Ag7Ge (Fm-3m) by PBEsol => bulk elastic modulus 114 GPa
Rh₆PdCu (#5) by PET-OMAD-S (machine-learned potential) => bulk elastic modulus 254 GPa
FePt₂Cd (#123) by PBEsol => bulk elastic modulus 193 GPa
Ti₃Pt₁₂Cu (#123), on the lattice of Mn3Pt12Cu by SevenNet-0 (machine-learned potential) => bulk elastic modulus 235 GPa
CoZn₂Ge (#194) by MACE-MPA-0 (machine-learned potential) => bulk elastic modulus 139 GPa
Sn₃PtNi₁₂ (#123) by MACE-MPA-0 (machine-learned potential) => bulk elastic modulus 177 GPa
CuS (C2/c) by PET-MAD-S 1.6 (machine-learned potential) => bulk elastic modulus 60 GPa
In₄C₃ (#166) by SevenNet-0 (machine-learned potential) => bulk elastic modulus 134 GPa
Lu₅Ru₄In (#123), on the lattice of Sc5Ru4In by PET-OMat-S (machine-learned potential) => bulk elastic modulus 161 GPa
Y₈C₂BiPb₃ (#38) by PBEsol => bulk elastic modulus 69 GPa
Nb₂Ni (#69), on the lattice of Nb2Pd by HISS => bulk elastic modulus 136 GPa
Mg₂AlSi₂ (#71) by MACE-MPA-0 (machine-learned potential) => bulk elastic modulus 57 GPa
BaCaZnBi2 (Cmc21) by MACE-MPA-0 (machine-learned potential) => bulk elastic modulus 30 GPa
SnPtO₄ (#109) by MACE-MPA-0 (machine-learned potential) => bulk elastic modulus 175 GPa
VPd₃ (#194) by SevenNet-0 (machine-learned potential) => bulk elastic modulus 170 GPa; vs expt.: VPd3 (I4/mmm): bulk modulus 180.3 GPa (ultrasonic sound velocities at 10 MHz)
Y2Pd2In (P4/mbm), on the lattice of Np2Pd2In by PBEsol => bulk elastic modulus 98 GPa
PbSn₄MgSe₆ (#10) by PET-OMat-S (machine-learned potential) => bulk elastic modulus 48 GPa
Sc₃SnO₂ (#194), on the lattice of Sc3SnN2 by SevenNet-l3i5 (machine-learned potential) => bulk elastic modulus 128 GPa
HfV₂C₂ (#71) by MACE-MPA-0 (machine-learned potential) => bulk elastic modulus 201 GPa
La₂SnBr₂ (#166) by PET-OMat-S+D3(BJ) (machine-learned potential) => bulk elastic modulus 22 GPa
NbCo2Al3 (P4/mmm) by SevenNet-0 (machine-learned potential) => bulk elastic modulus 197 GPa
PuIn₂ (#227) by MACE-MPA-0 (machine-learned potential) => bulk elastic modulus 54 GPa
NiAs-type PtSn (#194) by PBEsol => bulk elastic modulus 148 GPa
Zn4MnSe4Te (I-4) by PBEsol => bulk elastic modulus 60 GPa